{"formula": "Ta2VCo2Mo", "sg": "C2/m", "xc": "DFT (PBEsol)", "remark": "without LO-TO splitting", "highest phonon wavenumber at q = 0 (without LO–TO splitting) [cm-1]": 347}
{"formula": "monoclinic Al₂Sr₃As₄", "sg": "C2/c, No. 15", "case": "at p = 1.5 GPa", "xc": "DFT (PBEsol)", "remark": "without LO-TO splitting", "highest phonon wavenumber at q = 0 (without LO–TO splitting) [cm-1]": 354}
{"formula": "tetragonal GaZn₂PN₄", "sg": "I4̄, No. 82", "case": "under biaxial strain of +3% in the (001) plane, other dimensions fixed", "xc": "DFT (PBEsol)", "remark": "without LO-TO splitting", "highest phonon wavenumber at q = 0 (without LO–TO splitting) [cm-1]": 812}
{"formula": "rhombohedral NiSrCl₆", "sg": "R3̄m, No. 166", "xc": "HSE06 hybrid DFT", "remark": "doubtful: it relaxed to a cell whose proportions differ from the given one's by over 8%; without LO-TO splitting", "highest phonon wavenumber at q = 0 (without LO–TO splitting) [cm-1]": 362}
{"formula": "orthorhombic MoTiGe₂Si₂", "sg": "Amm2, No. 38", "case": "uniaxial strain ε = -1% along [001]", "xc": "CHGNet 0.3.0 (machine-learned potential)", "remark": "without LO-TO splitting", "highest phonon wavenumber at q = 0 (without LO–TO splitting) [cm-1]": 267}
{"formula": "hexagonal InV₃C₂", "sg": "P6₃/mmc, No. 194", "xc": "DFT (PBEsol)", "remark": "without LO-TO splitting", "highest phonon wavenumber at q = 0 (without LO–TO splitting) [cm-1]": 686}
{"formula": "trigonal Mn₈SeTe₇", "sg": "P3m1, No. 156", "xc": "DFT (PBEsol)", "remark": "not the ground state; without LO-TO splitting", "highest phonon wavenumber at q = 0 (without LO–TO splitting) [cm-1]": 216}
{"formula": "Heusler Co₂FeGe", "sg": "Fm3̄m, No. 225", "case": "uniaxial [110] strain of +2.4%, laterally clamped", "xc": "HSE06 hybrid DFT", "remark": "without LO-TO splitting", "highest phonon wavenumber at q = 0 (without LO–TO splitting) [cm-1]": 247}
{"formula": "tetragonal Co₂YGe₂", "sg": "I4/mmm, No. 139", "case": "under biaxial strain of +3% in the (001) plane, other dimensions fixed", "xc": "BEEF-vdW", "remark": "without LO-TO splitting", "highest phonon wavenumber at q = 0 (without LO–TO splitting) [cm-1]": 261}
{"formula": "rhombohedral AlScO₃", "sg": "R3̄, No. 148", "xc": "DFT (PBEsol)", "remark": "without LO-TO splitting", "highest phonon wavenumber at q = 0 (without LO–TO splitting) [cm-1]": 688}
{"formula": "monoclinic Ga₂Cu₂SSe₃", "sg": "C2, No. 5", "xc": "r2SCAN meta-GGA", "remark": "without LO-TO splitting", "highest phonon wavenumber at q = 0 (without LO–TO splitting) [cm-1]": 327}
{"formula": "tetragonal ZnAuPtTi", "sg": "I4̄m2, No. 119", "xc": "DFT (PBEsol)", "remark": "without LO-TO splitting", "highest phonon wavenumber at q = 0 (without LO–TO splitting) [cm-1]": 203}
{"formula": "Nb4PdAg", "sg": "Cmmm", "case": "on the lattice of Zr4PdAg", "xc": "HSE06 hybrid DFT", "remark": "without LO-TO splitting", "highest phonon wavenumber at q = 0 (without LO–TO splitting) [cm-1]": 144}
{"formula": "rhombohedral AgIr₃Sr₂", "sg": "R3̄m, No. 166", "xc": "PET-OMat-S (machine-learned potential)", "remark": "without LO-TO splitting", "highest phonon wavenumber at q = 0 (without LO–TO splitting) [cm-1]": 195}
{"formula": "trigonal NbSSe", "sg": "P3m1, No. 156", "xc": "rVV10", "remark": "without LO-TO splitting", "highest phonon wavenumber at q = 0 (without LO–TO splitting) [cm-1]": 362}
{"formula": "monoclinic InAl₂GaAsBi₃", "sg": "Pm, No. 6", "xc": "PET-MAD-S 1.6 (machine-learned potential)", "remark": "without LO-TO splitting", "highest phonon wavenumber at q = 0 (without LO–TO splitting) [cm-1]": 311}
{"formula": "TaNbP2", "sg": "Pmm2", "case": "+1.5% biaxial strain in the (010) plane", "xc": "DFT (PBEsol)", "remark": "without LO-TO splitting", "highest phonon wavenumber at q = 0 (without LO–TO splitting) [cm-1]": 393}
{"formula": "MoPt2", "sg": "Immm", "case": "+1.6% biaxial strain in the (100) plane, other dimensions held", "xc": "DFT (PBEsol)", "remark": "without LO-TO splitting", "highest phonon wavenumber at q = 0 (without LO–TO splitting) [cm-1]": 168}
{"formula": "cubic AlNiP", "sg": "F4̄3m, No. 216", "xc": "DFT-LDA", "remark": "without LO-TO splitting", "highest phonon wavenumber at q = 0 (without LO–TO splitting) [cm-1]": 326}
{"formula": "HfMoSn2S8", "sg": "C2/m", "case": "-0.75% biaxial strain in the (010) plane", "xc": "PET-OMat-S (machine-learned potential)", "remark": "without LO-TO splitting", "highest phonon wavenumber at q = 0 (without LO–TO splitting) [cm-1]": 326}
{"formula": "cubic FeCa₄", "sg": "Pm3̄m, No. 221", "xc": "DFT (PBEsol)", "remark": "without LO-TO splitting", "highest phonon wavenumber at q = 0 (without LO–TO splitting) [cm-1]": 214}
{"formula": "monoclinic Mg₅CaSe₆", "sg": "C2/m, No. 12", "case": "at p = 8 GPa", "xc": "DFT (PBEsol)", "remark": "without LO-TO splitting", "highest phonon wavenumber at q = 0 (without LO–TO splitting) [cm-1]": 349}
{"formula": "tetragonal Ni₂ReTi₃", "sg": "P4/mmm, No. 123", "case": "uniaxial strain ε = -1.5% along [100]", "xc": "r2SCAN meta-GGA", "remark": "without LO-TO splitting", "highest phonon wavenumber at q = 0 (without LO–TO splitting) [cm-1]": 306}
{"formula": "Ba3CuN2O", "sg": "P4/mmm", "xc": "SevenNet-0 (machine-learned potential)", "remark": "without LO-TO splitting", "highest phonon wavenumber at q = 0 (without LO–TO splitting) [cm-1]": 668}
{"formula": "monoclinic Sn₂O₃", "sg": "C2/m, No. 12", "case": "under biaxial strain of +2% in the (001) plane, other dimensions fixed", "xc": "HSE06+D3(BJ)", "remark": "without LO-TO splitting", "highest phonon wavenumber at q = 0 (without LO–TO splitting) [cm-1]": 690}
{"formula": "BeCuAgGeS4", "sg": "I-4", "case": "on the lattice of BeCuAgGeSe4", "xc": "MACE-MPA-0 (machine-learned potential)", "remark": "without LO-TO splitting", "highest phonon wavenumber at q = 0 (without LO–TO splitting) [cm-1]": 399}
{"formula": "B2 RuSi", "case": "uniaxial strain ε = -3.6% along [111]", "xc": "r2SCAN meta-GGA", "remark": "without LO-TO splitting", "highest phonon wavenumber at q = 0 (without LO–TO splitting) [cm-1]": 332}
{"formula": "Mg2CdHgSe4", "sg": "Pm", "case": "+1.5% biaxial strain in the (100) plane", "xc": "DFT (PBEsol)", "remark": "without LO-TO splitting", "highest phonon wavenumber at q = 0 (without LO–TO splitting) [cm-1]": 286}
{"formula": "wurtzite ZnS", "xc": "HSE06 hybrid DFT", "remark": "without LO-TO splitting", "highest phonon wavenumber at q = 0 (without LO–TO splitting) [cm-1]": 334, "expt.": "ZnS (F-43m): highest zone-centre phonon 278 cm⁻¹ (at 16 K, by Raman scattering)"}
{"formula": "rhombohedral Zn₄MgS₄Se", "sg": "R3m, No. 160", "case": "(0001) biaxial strain, ε = +1%", "xc": "r2SCAN meta-GGA", "remark": "without LO-TO splitting", "highest phonon wavenumber at q = 0 (without LO–TO splitting) [cm-1]": 387}
{"formula": "cubic LuBa₂PO₆", "sg": "Fm3̄m, No. 225", "case": "(001) biaxial strain, ε = +1.6%", "xc": "DFT (PBEsol)", "remark": "without LO-TO splitting", "highest phonon wavenumber at q = 0 (without LO–TO splitting) [cm-1]": 735}
{"formula": "rhombohedral Ge₂Si₂C", "sg": "R3m, No. 160", "case": "under biaxial strain of +2.4% in the (0001) plane, other dimensions fixed", "xc": "r2SCAN meta-GGA", "remark": "without LO-TO splitting", "highest phonon wavenumber at q = 0 (without LO–TO splitting) [cm-1]": 777}